Calculated properties

With HSE06, we obtain for Cs₂HgGeCl₆ [Fm-3m, No. 225] a volume of 30 Å³/atom.
Calculations on InTaO4 [Cmmm] (+4.5% biaxial strain in the (001) plane) with PBEsol yield a volume of 13 Å³/atom. As measured, unstrained InTaO4 (P2/c) has a volume of 11.98 Å³/atom (diffraction).
Calculations on BaSr₂Lu₄O₉ [R3, No. 146] with MACE-MPA-0 (machine-learned potential) yield a volume of 16 Å³/atom.
With PBEsol+D3(BJ), we obtain for carbon dioxide (CO₂) [P4₂/mnm, No. 136] (at 2 GPa) a volume of 12 Å³/atom. Measurements on CO2 (Pa-3) at ambient pressure find a volume of 14.82 Å³/atom (150 K, diffraction).